First-principles data

When a CSi<sub>3</sub>(11-20) slab (P3m1, #156) (6.8 Å thin film) is calculated with RPBE, the VBM depth below vacuum is 4.64 eV.
We ran DFT (PBEsol) on the neutral Zr vacancy (V<sub>Zr</sub>) in ZrTaAlC (P-3m1, #164) (supercell size: 32 atoms) and found that its DOS near E<sub>F</sub> (about ±0.4 eV) is 0.477 states/eV per atom.
Experiment gives the (111) surface of Cu2O (Pn-3m) an ionisation energy of 5.78 eV ((111) face, 90 K, 6 eV laser photoemission). We ran PW91 on the (111) surface of Cu2O (Pn-3m) (9.9 Å film) and found that its VBM depth below vacuum is 4.93 eV.
As measured, bulk SnSb (alloy, R-3m) has a band gap of 0 eV (metallic, no gap). We ran r2SCAN meta-GGA on the (100) face of SnSb (tin antimonide) (I-4m2, #119) (14.9 Å thin film) and found that its theoretical electronic band gap is 0.00 eV.